We ran MACE-MPA-0 (machine-learned potential) on Zn₃CuO₄ (Pm, #6) and found that its polycrystalline shear modulus in the Voigt-Reuss-Hill approximation is 29.84 GPa and its VRH-averaged elastic modulus E is 82.92 GPa.
We ran GFN1-xTB (tight binding) on ordered PbS₀.₂Te₀.₈ (I4/mmm, #139) (pressure: 4 GPa) and found that its atomic volume is 27.6 Å3/atom.
When NbCrS₂O₁₀ (P4, #75) is calculated with LAK, the net spin moment is 0.16 μB per atom.
We ran LDA on alpha-WO₃ (P4/nmm, #129) (biaxially strained by -3% in the (001) plane, cell otherwise fixed) and found that its computed lowest direct bandgap is 0.548 eV. In the lab, unstrained WO3 (P21/c) shows a smallest direct gap of 3.5 eV (direct optical gap, photoelectrochemical).
We ran PBE on BaSrHf2O6 (P4/mmm) (+2% uniaxial strain along [010]) and found that its strain-induced change in total energy is 4.090 meV atom⁻¹ and its σ_uniaxial (tensile > 0) is 4.676 GPa.
We ran AM05 on Rh (Fm-3m) and found that its incompressibility is 299 GPa. Experimentally, it has a bulk modulus of 270.4 GPa (measurement temperature between 1 and 300 K).
When Sr3NbRu2O9 (Cmmm) is calculated with MACE-MPA-0 (machine-learned potential), the heat of formation is -2.29 eV per atom.
When ordered Mg₀.₅Zn₀.₅TiO₃ (Cm, #8) is calculated with r2SCAN, the computed lowest direct bandgap is 4.033 eV.
When hexagonal close-packed Os (pressure: 7.5 GPa) is calculated with LDA, the density of electronic states g(E) within roughly 0.2 eV on either side of the Fermi level is 0.563 states/eV per atom and the ⟨v_F⟩ is 8.371 10⁵ m/s.
We ran PET-MAD-S 1.6 (machine-learned potential) on Co₂PtPdO₄ (P2/m, #10) and found that its incompressibility is 240 GPa.
When Al₈Cu₂PtCo (C222, #21) is calculated with MACE-MPA-0 (machine-learned potential), the lowest zone-centre optic mode frequency (negative when imaginary) is 70.67 1/cm.
We ran PBE on Zn₂Pb₃S₄Se (R3m, #160) and found that its crystallographic density D_x is 6.159 g/cm³, its average nearest-neighbor distance is 2.556 Å, its unit-cell edge length a is 4.098 Å, its length of lattice vector c is 53.36 Å and its average distance from the Zn site to its 6 nearest neighbors is 2.972 Å.
We ran GFN1-xTB (tight binding) on 24R-SiC (pressure: 8 GPa) and found that its reciprocal of the direction-averaged inverse hole effective mass is 0.897 mₑ. In the lab, SiC (4H, P63mc) at ambient pressure shows a hole mass of 1 m_e (300 K).
When HfSSe (P2/m) (+1% uniaxial strain along [001]) is calculated with PET-OMat-S+D3(BJ) (machine-learned potential) (remark: without LO-TO splitting), the highest Γ-point phonon frequency is 314 1/cm.
When Cd3S2Se (P3m1) is calculated with PBE, the atomic volume is 27.3 Å3/atom.
When ScLuSi₂O₇ (C2/c, #15) (C2 configuration, 33% heteroatomic pairs) is calculated with r2SCAN (remark: doubtful), the reciprocal of the direction-averaged inverse hole effective mass is 2.792 mₑ.
When In₃CuCo (P3m1, #156) is calculated with PBE, the lowest zone-centre optic mode frequency (negative when imaginary) is 96.80 1/cm.
We ran PBE+D3(BJ) on Se3O4 (Pmmm) and found that its atomic volume is 17.7 Å3/atom.
We ran PET-OMat-S (machine-learned potential) on ordered Nb₀.₅Ta₀.₅W (P4mm, #99) and found that its single-crystal elastic constant C44 is 65.25 GPa, its Poisson's ratio (Voigt–Reuss–Hill average) is 0.360, its speed of sound (longitudinal, polycrystalline) is 4.548 km/s, its transverse sound velocity v_t of the polycrystalline aggregate is 2.128 km/s and its θ_D from elastic constants is 276.8 K.
When Sn₃C₅Si₄ (P3m1, #156) is calculated with PBEsol, the heat of formation is 0.82 eV per atom.
We ran PBE+D4 on ordered Cd₀.₅Zn₀.₅O (P3m1, #156) ((0001)-plane biaxial strain: +4.5%) (remark: without LO-TO splitting) and found that its highest Γ-point phonon frequency is 487 1/cm.
When HgZnTe2 (R3m) (+1.2% biaxial strain in the (11-20) plane) is calculated with MACE-MPA-0 (machine-learned potential) (remark: without LO-TO splitting), the highest Γ-point phonon frequency is 151 1/cm.
When MnTe (P6₃/mmc, #194) is calculated with MACE-MPA-0 (machine-learned potential), the atomic volume is 23.9 Å3/atom. In experiments on it, the volume is 25.20 Å³/atom (diffraction).
When CuNiIr₂ (P6̄m2, #187) is calculated with PBE (remark: doubtful), the net spin moment is 0.40 μB per atom.
We ran rev-vdW-DF2 on Sb (R3̄m, #166) and found that its atomic volume is 29.7 Å3/atom. Experimentally, Sb (Pm-3m) has a volume of 31.55 Å³/atom (diffraction).
We ran PBE on CuRhAl (Pmmm) and found that its transverse sound velocity v_t of the polycrystalline aggregate is 2.686 km/s and its θ_D from elastic constants is 353.1 K.
When ZrAgZnC2 (I-4m2) (-2.4% biaxial strain in the (001) plane) is calculated with LDA, the density of electronic states g(E) within roughly 0.2 eV on either side of the Fermi level is 0.452 states/eV per atom.
We ran LDA on Ge₅SiP₆ (Cm, #8) (+2.4% axial strain in the [100] direction) (remark: doubtful: the gap is so narrow that the bands may be inverted) and found that its reciprocal of the direction-averaged inverse hole effective mass is 0.315 mₑ.
We ran r2SCAN on wurtzite ZnS (P6₃mc, #186) (B4-type starting model) and found that its atomic volume is 19.6 Å3/atom. Experiment gives it a volume of 19.81 Å³/atom (diffraction).
We ran PET-OMat-S (machine-learned potential) on TaSi₅Ge₆ (P4̄m2, #115) (pressure: 4 GPa) and found that its atomic volume is 21.5 Å3/atom.
When Zr₂LaNaO₆ (Cm, #8) is calculated with r2SCAN (remark: doubtful: it includes the strain energy of another functional's geometry), the total-energy difference E − E_Amm2 is 0.04 meV atom⁻¹.
When cubic ZrOS (biaxially strained by +2.25% in the (001) plane, cell otherwise fixed) is calculated with PW91, the reciprocal of the direction-averaged inverse hole effective mass is 0.662 mₑ.